First-principles data

ZrAgGe (I4/mmm, tetragonal), with the lattice vectors of ZrCuGe / SCAN / density of states within about 0.2 eV of the Fermi level: 0.244 states/eV per atom
TaV<sub>2</sub>Ti<sub>2</sub>Si<sub>10</sub> (I4/mmm, tetragonal) / DFT-r2SCAN / density: 5.375 g/cm³ / mean distance to the nearest neighbour: 2.566 Å / lattice constant a: 3.170 Å / lattice constant c: 40.54 Å / mean distance from the Ti site to its 10 nearest neighbours: 2.699 Å
Pb<sub>6</sub>S<sub>2</sub>SeTe<sub>3</sub> (Pmmm, orthorhombic), (001) in-plane biaxial strain of +0.75% / DFT-HSE06 / lattice constant a: 4.484 Å / lattice constant b: 6.371 Å / lattice constant c: 13.30 Å / density: 7.734 g/cm³ / mean distance to the nearest neighbour: 3.139 Å / shortest distance from Pb to its first shell of neighbours: 3.110 Å
Ba2LaRuO6 (R-3), -0.8% uniaxial strain along [1-100] / DFT-r2SCAN / volume: 15.7 Å³ per atom [expt.: unstrained Ba2LaRuO6 (P-1): volume = 15.59 Å³/atom (diffraction)]
L21 VNi<sub>2</sub>Al / DFT-r2SCAN / elastic constant C44: 121.5 GPa / Poisson's ratio (Hill average): 0.351
Ta<sub>12</sub>Cu<sub>3</sub>Ni (I4/mmm, tetragonal) / TASK / density of states within about 0.4 eV of the Fermi level: 0.783 states/eV per atom
Nb<sub>2</sub>TiTa<sub>2</sub>C<sub>5</sub> (R3m, rhombohedral) / DFT-r2SCAN / lattice constant a: 3.149 Å / lattice constant c: 38.48 Å / density: 9.886 g/cm³ / mean distance to the nearest neighbour: 2.216 Å / shortest distance from C to its first shell of neighbours: 2.188 Å / longest distance from C to its first shell of neighbours: 2.250 Å
TaCo<sub>2</sub>Ni (I-4m2, tetragonal), sheared by +3% between the [100] and [001] axes / HISS (remark: doubtful) / energy relative to the unstrained cell: 4.866 meV/atom / shear stress: 4.033 GPa
Cr<sub>2</sub>PdTe<sub>6</sub> (P-31m, trigonal) / r²SCAN+rVV10 / volume: 25.9 Å³ per atom
CeYAu<sub>4</sub>In<sub>2</sub> (P4/mmm, tetragonal) / MACE-MPA-0 (machine-learned potential) / elastic constant C44: 20.12 GPa / Poisson's ratio (Hill average): 0.380 / longitudinal speed of sound in a polycrystal: 2.945 km/s / transverse speed of sound in a polycrystal: 1.296 km/s / elastic Debye temperature: 154.8 K
Zn<sub>2</sub>In<sub>2</sub>GaGe (P1, triclinic), (001) in-plane biaxial strain of +1.6% / DFT-r2SCAN / density of states within about 0.2 eV of the Fermi level: 0.320 states/eV per atom / energy relative to the unstrained cell: 3.394 meV/atom / mean in-plane stress, positive in tension: 1.657 GPa
ordered Y<sub>2</sub>AuIn<sub>0.5</sub>Ga<sub>0.5</sub> (R-3m, rhombohedral) / MS0 / energy of formation: -0.81 eV per atom
BaLaTi<sub>2</sub>N<sub>5</sub> (P4/mmm, tetragonal) / LAK / volume: 14.8 Å³ per atom
TiRh2Al5 (Cm), -1.6% uniaxial strain along [001] / r²SCAN+D3(BJ) / density of states within about 0.2 eV of the Fermi level: 0.466 states/eV per atom / energy relative to the unstrained cell: 2.033 meV/atom / uniaxial stress, positive in tension: -2.851 GPa
W2ZrHfC2N2 (C2/m) / SevenNet-0 (machine-learned potential) / bulk modulus: 278 GPa
CaSnCl6 (R-3), on the lattice of CaTiCl6 / DFT-r2SCAN / bulk modulus: 32 GPa
C<sub>11</sub>H<sub>24</sub>Cl<sub>6</sub>Al<sub>2</sub>Te<sub>2</sub> (P-1, triclinic) / PBEsol+D3(BJ) / hole mass (harmonic mean over directions): 8.918 m_e
NiSe<sub>2</sub> (nickel diselenide) (C2/m, monoclinic), (001) in-plane biaxial strain of +2.4% / DFT-r2SCAN / volume: 18.3 Å³ per atom [expt.: unstrained NiSe2 (Pa-3): volume = 17.65 Å³/atom (diffraction)]
SrNiSO<sub>6</sub> (P312, trigonal) / DFT-r2SCAN / mean electron mass: 2.90 electron masses
InB<sub>2</sub>N<sub>3</sub> (P6<sub>3</sub>/m, hexagonal), under an applied pressure of 3 GPa / vdW-DF2 / computed band gap: 2.18 eV
MnAu<sub>9</sub>Cu<sub>2</sub> (P4/mmm, tetragonal) / PBEsol+SOC / net moment: 0.37 μB per atom
YScAu<sub>2</sub>Si<sub>2</sub> (P3m1, trigonal) / PET-MAD-S 1.6 (machine-learned potential) / shear modulus (Hill average): 52.02 GPa / Young's modulus (Hill average): 133.6 GPa / elastic constant C11: 200.0 GPa / elastic constant C12: 93.13 GPa / elastic constant C13: 73.11 GPa / elastic constant C33: 108.8 GPa
Co<sub>5</sub>Ni<sub>3</sub>Pt<sub>2</sub> (Amm2, orthorhombic) / DFT-r2SCAN / volume: 11.8 Å³ per atom
La<sub>3</sub>TaS<sub>7</sub> (Cmcm, orthorhombic), (001) in-plane biaxial strain of +1% / M06-2X / computed band gap: 4.42 eV